{"formula": "ordered ZnS0.5Se0.5", "sg": "P3m1", "case": "(0001) biaxial strain, ε = +0.8%", "xc": "Stillinger-Weber (force field)", "energy relative to the unstrained cell [meV/atom]": 1.136, "mean in-plane stress, positive in tension [GPa]": 1.054}
{"formula": "Ni2Ge", "sg": "Pnma", "case": "+6.75% shear strain between [010] and [001]", "xc": "PBE", "mean distance to the nearest neighbour [Å]": 2.368, "shortest distance from Ge to its first shell of neighbours [Å]": 2.346, "longest distance from Ge to its first shell of neighbours [Å]": 2.829}
{"formula": "Ti5NbN6", "sg": "P-3m1", "xc": "PBE+SOC", "density of states within about 0.4 eV of the Fermi level [states/eV per atom]": 0.429}
{"formula": "Al2AsSb", "sg": "R3m", "xc": "r2SCAN+rVV10", "calculated band gap [eV]": 0.89}
{"formula": "Sc2InAlN4", "sg": "P2/m", "case": "+2.25% uniaxial strain along [001], other dimensions held", "xc": "PBE", "remark": "doubtful", "hole mass (harmonic mean over directions) [m_e]": 0.812}
{"formula": "wurtzite Si0.5Ge0.5", "sg": "P63mc", "case": "+2.4% axial strain in the [11-20] direction", "xc": "PBEsol", "energy relative to the unstrained cell [meV/atom]": 5.478, "uniaxial stress, positive in tension [GPa]": 3.417}
{"formula": "zirconium(IV) selenide", "sg": "Pca21", "xc": "PBE", "remark": "doubtful: it includes the strain energy of another functional's geometry", "energy of formation [eV per atom]": -1.22}
{"formula": "tetragonal thallium monosulfide", "sg": "I4/mcm", "case": "at 2 gigapascals", "observed": "TlS (I4/mcm) at ambient pressure: volume = 25.76 Å³/atom (diffraction)", "xc": "PBEsol", "volume [Å³ per atom]": 23.9}
{"formula": "ordered Sc0.4Ga0.4Al0.2N", "sg": "I-4m2", "xc": "PBE", "volume [Å³ per atom]": 12.7}
{"formula": "diantimony trisulfide", "case": "sheet, biaxial in-plane strain ε = +1%", "xc": "PBEsol", "energy relative to the unstrained cell [meV/atom]": 1.593, "mean in-plane stress, positive in tension [N/m]": 0.998}
{"formula": "vacancy-ordered double perovskite Rb2SeBr6", "xc": "PBEsol", "volume [Å³ per atom]": 31.9}
{"formula": "TlBPAs", "sg": "R3m", "case": "cell parameters taken from InBPAs", "xc": "PBEsol", "remark": "without LO-TO splitting", "top optical phonon [cm⁻¹]": 730}
{"formula": "LaYAl2O6", "sg": "Imm2", "xc": "PBE", "mean electron mass [electron masses]": 0.84}
{"formula": "HfTiCN", "sg": "P3m1", "xc": "PBE", "density of states within about 0.2 eV of the Fermi level [states/eV per atom]": 0.394, "mean Fermi velocity [10⁵ m/s]": 4.043, "Drude plasma energy (mean over directions) [eV]": 4.207, "Drude plasma energy (in the basal plane) [eV]": 3.547, "Drude plasma energy (along c) [eV]": 5.285, "resistivity times mean free path, ρλ (mean over directions) [10⁻¹⁶ Ω m²]": 12.79}
{"formula": "Ti3Nb", "sg": "Imm2", "xc": "LDA", "density of states within about 0.2 eV of the Fermi level [states/eV per atom]": 1.339, "mean Fermi velocity [10⁵ m/s]": 2.585}
{"formula": "CaSnPbCl6", "sg": "P312", "case": "(0001) biaxial strain, ε = +1.2%", "xc": "revTPSS", "mean electron mass [electron masses]": 0.67}